DFT results

CuPt-type In$_{0.5}$Al$_{0.5}$P, -1.2% isotropic strain within the (0001) plane by DFT (PBEsol) → lattice strain Δd/d$_0$ of the (0001) planes 0.718 %
trigonal WTiS$_2$Se$_2$ [P3m1, no. 156] by PET-MAD-S 1.6 (machine-learned potential) (remark: doubtful: it includes the strain energy of another functional's geometry) → formation energy -0.9 eV atom⁻¹
CdZnTe2 [P3m1] by PBEsol+D3 (remark: without LO-TO splitting) → highest-frequency Γ mode without LO–TO splitting 194 cm-1
cubic Mg$_2$CdPb [F$\bar{4}$3m, no. 216] by PET-OMat-S (machine-learned potential) → elastic stiffness constant C$_{11}$ 37.30 GPa, elastic stiffness constant C$_{12}$ 43.75 GPa, elastic stiffness constant C$_{44}$ 11.74 GPa
cubic Ag$_3$Fe [Fm$\bar{3}$m, no. 225] by r2SCAN meta-GGA → average DOS within approximately ±0.2 eV of the Fermi level 0.709 states/eV per atom, avg. Fermi velocity v$_F$ 4.460 10⁵ m/s, spin polarization near E$_F$ -60.39 %, largest single-site spin moment (m$_{max}$) 3.217 μB
Hg2AsI [R-3m] by MS2 → average DOS within approximately ±0.2 eV of the Fermi level 0.414 states/eV per atom, avg. Fermi velocity v$_F$ 6.199 10⁵ m/s
monoclinic TaMoCo$_3$Ni$_3$ [Pm, no. 6], -2.25% isotropic strain within the (001) plane by DFT (PBEsol) → calculated band-gap energy 0.0 eV
CaI$_2$, 2D form by DFT (PBE) → E$_{vac}$ − E$_{VBM}$ 6.7 eV
CuPt-ordered InP$_{0.5}$As$_{0.5}$ [R3m, no. 160] by PW91 → relative energy E$_{rel}$ (reference: P3m1 structure) -7.43 meV atom⁻¹
trigonal Ga$_5$AlP$_4$As$_2$ [P3m1, no. 156], under uniaxial strain of +1.6% in the [11$\bar{2}$0] direction, other dimensions fixed by DFT (PBE) → harmonic mean of the directional hole effective masses 0.160 m_e, energy difference ΔE with respect to the unstrained lattice 2.088 meV atom⁻¹, uniaxial stress (tension positive) 1.970 GPa
rhombohedral PbHgS$_2$ [R$\bar{3}$m, no. 166] by DFT (PBE) → lowest zone-center optical phonon frequency (negative if imaginary) 26.69 cm-1
monoclinic ordered GeS$_{0.25}$Se$_{0.625}$Te$_{0.125}$ [Pm, no. 6], +2% uniaxial strain parallel to [100] by r2SCAN meta-GGA → calculated E$_g$ (direct) 0.937 eV
CuCr2S4 [Fd-3m], started as I41/amd by DFT (PBEsol) → magnetic moment per atom 0.7 Bohr magnetons per atom [experiment: saturation moment per atom = 0.657 μB (spinel, 4.5 K)]
cubic ordered SrHf$_{0.5}$Zr$_{0.5}$O$_3$ [Fm$\bar{3}$m, no. 225], P = 5 GPa by PET-OMAD-S (machine-learned potential) → bulk modulus B$_0$ 184 GPa
cubic ordered Mg$_{0.75}$Zn$_{0.25}$O [Pm$\bar{3}$m, no. 221], +1% isotropic strain within the (001) plane by DFT-LDA → calculated band-gap energy 2.0 eV
monoclinic CoAuAs$_2$S$_2$ [P2$_1$, no. 4], -3% isotropic strain within the (010) plane by DFT (PBE) → maximum first-shell bond length around arsenic 2.592 Å, lattice strain Δd/d$_0$ of the (010) planes 2.873 %
monoclinic TaSi$_3$C$_4$ [Cm, no. 8] by PET-OMAD-S (machine-learned potential) → arithmetic mean of the Voigt and Reuss shear moduli 115.5 GPa, aggregate Young's modulus Y (VRH) 292.2 GPa, Poisson's ratio ν$_H$ in the Hill approximation 0.265, longitudinal acoustic velocity (polycrystalline average) 7.686 km s⁻¹, transverse sound velocity v$_t$ of the polycrystalline aggregate 4.344 km s⁻¹, Θ$_D$ (elastic) 654.3 K
trigonal Cd$_6$S$_5$Te [P3m1, no. 156], under biaxial strain of -2.25% in the (0001) plane, other dimensions fixed by Stillinger-Weber (force field) → energy difference ΔE with respect to the unstrained lattice 12.83 meV atom⁻¹, average in-plane stress (σ$_{xx}$ + σ$_{yy}$)/2 (tensile > 0) -3.733 GPa
hexagonal Sn$_3$Hf$_3$P$_5$N$_3$ [P$\bar{6}$, no. 174], same cell size and shape as Sn$_3$Ge$_3$P$_5$N$_3$ by DFT (PBEsol) → average DOS within approximately ±0.4 eV of the Fermi level 0.230 states/eV per atom
SnBi$_2$Se$_4$, 2D form by rev-vdW-DF2 (remark: doubtful: the gap is so narrow that the bands may be crossed or inverted) → calculated E$_g$ (direct) 0.305 eV
hexagonal YbC$_6$ [P6$_3$/mmc, no. 194] by MACE-MPA-0 (machine-learned potential) → atomic volume 10 Å³/atom
monoclinic CoCdZn$_2$O$_4$ [Pm, no. 6] by MACE-MPA-0 (machine-learned potential) → arithmetic mean of the Voigt and Reuss shear moduli 30.85 GPa, aggregate Young's modulus Y (VRH) 84.94 GPa, Poisson's ratio ν$_H$ in the Hill approximation 0.377, longitudinal acoustic velocity (polycrystalline average) 5.238 km s⁻¹, transverse sound velocity v$_t$ of the polycrystalline aggregate 2.332 km s⁻¹, Θ$_D$ (elastic) 329.9 K
W by DFT-LDA → atomic volume 15 Å³/atom [experiment: volume = 15.85 Å³/atom (diffraction)]
trigonal La$_2$YLuO$_6$ [P3m1, no. 156], -1.5% isotropic strain within the (0001) plane by DFT (PBEsol) → a-axis lattice constant 3.698 Å, unit cell dimension c 11.97 Å, mass density 7.469 g/cc, ⟨d$_{NN}$⟩ 2.275 Å, shortest bond length from Lu to its first coordination sphere 2.139 Å, maximum first-shell bond length around lutetium 2.173 Å
trigonal In$_3$PAs$_2$ [P3m1, no. 156], -1% uniaxial strain parallel to [0001] by PET-OMat-S (machine-learned potential) → lowest zone-center optical phonon frequency (negative if imaginary) 38.70 cm-1
orthorhombic Li$_2$GeO$_3$ [Cmc2$_1$, no. 36], +0.5% isotropic strain within the (010) plane by DFT (PBE) → maximum first-shell bond length around oxygen 1.972 Å, lattice strain Δd/d$_0$ of the (010) planes -0.347 %
orthorhombic NiIn$_4$ [Ccce, no. 68] by DFT (PBE) → maximum first-shell bond length around indium 3.162 Å
Ag8VO6 [P63cm] by PBE+U → a-axis lattice constant 5.600 Å, unit cell dimension c 17.35 Å
rhombohedral TiSn$_3$S$_8$ [R$\bar{3}$m, no. 166] by DFT (PBE) → calculated band-gap energy 0.5 eV
rhombohedral ordered Hg$_{0.5}$Cd$_{0.5}$O [R3m, no. 160] by DFT (PBEsol) → mass density 8.422 g/cc, ⟨d$_{NN}$⟩ 2.208 Å, a-axis lattice constant 3.631 Å, unit cell dimension c 17.87 Å, mean bond length between the Cd site and its 4 nearest neighbours 2.200 Å
cubic ordered Cd$_{0.5}$Zn$_{0.5}$Ga$_2$O$_4$ [F$\bar{4}$3m, no. 216], -1.2% isotropic strain within the (110) plane by DFT (PBEsol) → atomic volume 11 Å³/atom
NaSnClBr2 [P4/mmm] by DFT (PBE) → a-axis lattice constant 5.854 Å, unit cell dimension c 5.507 Å, mass density 2.965 g/cc, ⟨d$_{NN}$⟩ 3.076 Å